TiNb$_{3}$ in Fm-3m, no. 225 was studied in PET-OMAD-S (machine-learned potential), where its volume per atom equals 17.2 Å³ per atom.

CaPdNiP$_{2}$ in F222, no. 22 was studied in PET-OMat-S (machine-learned potential), where its volume per atom equals 15.7 Å³ per atom.

Within PET-OMat-S (machine-learned potential), β-Nb$_{2}$N is found to have a volume per atom of 13.8 Å³ per atom.

Within r2SCAN+D3(BJ), PtSe$_{2}$ in R-3m, no. 166 (at 2 GPa) is found to have a volume per atom of 21.5 Å³ per atom. Experiment gives PtSe2 (P-3m1) at ambient pressure a volume of 20.18 Å³/atom (diffraction).

Sc$_{2}$Ru$_{2}$Al in Immm, no. 71 (+1.6% biaxial strain in the (001) plane) was studied in DFT-HSE06, where its volume per atom equals 17.8 Å³ per atom.

Within PET-OMAD-S (machine-learned potential), ordered Si$_{0.5}$Sn$_{0.5}$ in I2$_{1}$2$_{1}$2$_{1}$, no. 24 is found to have a volume per atom of 26.6 Å³ per atom.

Zr$_{4}$CN$_{2}$ in I-4m2, no. 119 was studied in SOGGA, where its volume per atom equals 13.8 Å³ per atom.

Zn$_{4}$InGaO$_{7}$ in P6$_{3}$/mmc, no. 194 (+2% uniaxial strain along [1-100]) was studied in DFT-r2SCAN, where its volume per atom equals 11.8 Å³ per atom.